Simulation summary

We ran HSE06+D3(BJ) on a free-standing 2D crystal of VSnS4 (space group No. 12) (1-layer-thick film) (remark: doubtful: it includes the strain energy of another functional's geometry) and found that its formation energy per atom is -0.61 eV per atom.

We ran DFT-PBEsol on Hf3CN2 (space group P4/mmm) and found that its DOS within ~0.4 eV of EF is 0.248 states/eV per atom.

When the Cu_{Fe} defect in D019 Fe3Ga (1/18 substitution) is calculated with DFT-r2SCAN, the DOS within ~0.4 eV of EF is 0.582 states/eV per atom, the spin polarization near the Fermi level is -41.06 %, the total spin moment per cell is 42.95 Bohr magnetons and the largest single-site spin moment (m_max) is 2.716 Bohr magnetons.

When the Bi_{Pt} defect (site 1 of 2) in TiPt3S8 (space group No. 164) (1/12 substitution) is calculated with r2SCAN+D3(BJ), the ΔE_sub is 1.69 eV.

We ran DFT-HSE06 on the neutral V_{Mg} defect in MgCd2ZnO4 (space group No. 1) (32-atom supercell) (remark: doubtful) and found that its calculated widest gap in the density of states around EF is 0.940 eV.

We ran r2SCAN+rVV10 on the (001) surface of YScInN3 (space group P4/nmm) (13.9 Å film) and found that its ionization potential (IP) is 3.25 eV.

We ran DFT-r2SCAN on ScZrTiAl(100) surface (space group No. 129) (6.2 Å thin film) and found that its DOS within ~0.2 eV of EF is 1.450 states/eV per atom.

When RhNiCu4(110) surface (space group No. 123) (5.4 Å thin film) is calculated with PBEsol+DMFT, the largest local d moment surviving at long times in the paramagnet is 0.662 Bohr magnetons, the max. d-shell μ_inst is 1.241 Bohr magnetons and the mass enhancement m*/m is 2.445.

We ran DFT-r2SCAN on the Ga_{Al} defect (site 2 of 5) in Ti2NbAl9 (space group No. 12) (1/27 substitution) and found that its ΔE_sub is 0.05 eV.

When the neutral O_{i} defect in LiVO2 (space group No. 141) (32-atom supercell) is calculated with DFT-r2SCAN, the total spin moment per cell is 0.013 Bohr magnetons and the largest single-site spin moment (m_max) is 1.501 Bohr magnetons.

We ran DFT-r2SCAN on In2CuAu3Sn3(11-20) surface (space group No. 156) (9.2 Å thin film) (remark: doubtful) and found that its DOS within ~0.2 eV of EF is 0.310 states/eV per atom.

We ran vdW-DF2 on the neutral V_{Bi} defect in BiSb2Te4 (space group No. 166) (28-atom simulation cell, with respect to the elemental phases) (remark: doubtful: it includes the strain energy of another functional's geometry) and found that its formation energy E_f is -1.52 eV.

When the Pd_{In} defect in epsilon-diindium trisulfide (1/12 substitution) is calculated with DFT-r2SCAN, the total spin moment per cell is 0.995 Bohr magnetons and the largest single-site spin moment (m_max) is 0.437 Bohr magnetons.

We ran DFT-r2SCAN on TiNb3 (space group No. 225) and found that its lattice constant a is 6.572 Å.

We ran DFT-PBEsol on a (100) thin film of TiPt5 (slab thickness of about 10 Å) and found that its DOS within ~0.2 eV of EF is 0.794 states/eV per atom.

We ran AM05 on the neutral V_{Si} defect in ThCr2Si2-type LaCo2Si2 (25-atom supercell) and found that its DOS within ~0.4 eV of EF is 0.785 states/eV per atom.

We ran vdW-DF3-opt2 on the neutral V_{In} defect (12-fold site) in Y3NiIn5 (space group No. 157) (27-atom supercell) and found that its DOS within ~0.4 eV of EF is 0.481 states/eV per atom.

When the (11-20) surface of Ru5Pt (space group P-6m2) (4.1 Å film) is calculated with DFT-PBEsol, the surface energy σ is 3.35 J/m².

When the Cd_{Sc} defect in ScAu (space group No. 221) (1/16 substitution) is calculated with r2SCAN+SOC (remark: doubtful: it includes the strain energy of another functional's geometry), the ΔE_sub is 0.79 eV.

We ran r2SCAN+rVV10 on Zr3Ru2Si4 (space group C2/m) and found that its DOS within ~0.4 eV of EF is 0.469 states/eV per atom.

We ran DFT-HSE06 on Zr3PtPd2Al3(10-10) surface (space group No. 189) (11.9 Å thin film) and found that its DOS within ~0.2 eV of EF is 0.452 states/eV per atom.

When Pd2Rh2Ni (space group No. 8) is calculated with SevenNet-l3i5 (machine-learned potential), the modulus of rigidity (Hill average) is 63.03 GPa, the Hill-averaged Young's modulus is 172.5 GPa, the maximum phonon frequency at Γ (simulation cell) is 197.4 cm⁻¹, the alloy formation enthalpy from the I4/m parent compounds Rh4Ni and Pd4Ni is 46.28 meV/atom, the ν_VRH is 0.368 and the longitudinal sound velocity vl (polycrystalline) is 5.209 km/s.

We ran SCAN+rVV10 on KNa2P(110) surface (space group No. 225) (5.1 Å thin film) (remark: doubtful: it includes the strain energy of another functional's geometry) and found that its surface energy σ is 0.38 J/m².

We ran HSEsol on a sheet of SiBiTe3 (space group P-31m) (2 layers) and found that its CBM depth below vacuum is 3.92 eV.

When Co2CuAl4(101) surface (space group No. 139) (11.0 Å thin film) is calculated with r2SCAN+rVV10, the DOS within ~0.2 eV of EF is 0.590 states/eV per atom, the spin polarization near the Fermi level is -28.42 % and the largest single-site spin moment (m_max) is 1.810 Bohr magnetons.

When TaIr(101) surface (space group No. 141) (10.6 Å thin film) is calculated with DFT-HSE06, the work function Φ is 4.86 eV.

Experiment gives CoFe (Pm-3m) an ordered moment of 2.9 μB (for Fe). Experiment gives Fe0.5Co0.5 (alloy) a magnetic anisotropy constant of -0.0068 MJ/m³ (293 K, K1). When CoFe (space group No. 221) is calculated with DFT (LDA), the DOS within ~0.2 eV of EF is 0.886 states/eV per atom, the mean Fermi speed is 3.054 10⁵ m/s, the spin polarization near the Fermi level is -71.19 %, the largest single-site spin moment (m_max) is 2.604 Bohr magnetons, the MAE (positive for easy axis) is 0.000 meV/atom and the volumetric magnetocrystalline anisotropy Kmc (positive for easy axis, negative for easy plane) is 0.000 MJ/m³.

When a neutral Ca-on-Ni antisite in CaNi4Au8 (space group C2/m) (26-atom cell) is calculated with BEEF-vdW, the DOS within ~0.4 eV of EF is 0.657 states/eV per atom.

We ran DFT (LDA) on the Li_{Pd} defect (site 2 of 2) in WPd3 (space group No. 139) (x_Li = 3.7%) and found that its DOS within ~0.4 eV of EF is 0.684 states/eV per atom.

Experimentally, CaAl2O4 (P21/c) has a volume of 12.73 Å³/atom (diffraction). When calcium monoaluminate (space group No. 11) is calculated with DFT-PBEsol, the atomic volume is 10.3 Å³ per atom.

We ran DFT-r2SCAN on the neutral V_{P} defect in LaCo2SiP (space group No. 107) (25-atom supercell) and found that its DOS within ~0.4 eV of EF is 0.642 states/eV per atom, its spin polarization near the Fermi level is 6.49 %, its total spin moment per cell is 6.158 Bohr magnetons and its largest single-site spin moment (m_max) is 0.714 Bohr magnetons.

We ran DFT-PBEsol on the neutral V_{La} defect in Li2LaBiSe4 (space group No. 10) (32-atom supercell) and found that its mean outward NN displacement Δr around the defect is 0.076 Å and its max. displacement of host atoms is 0.151 Å.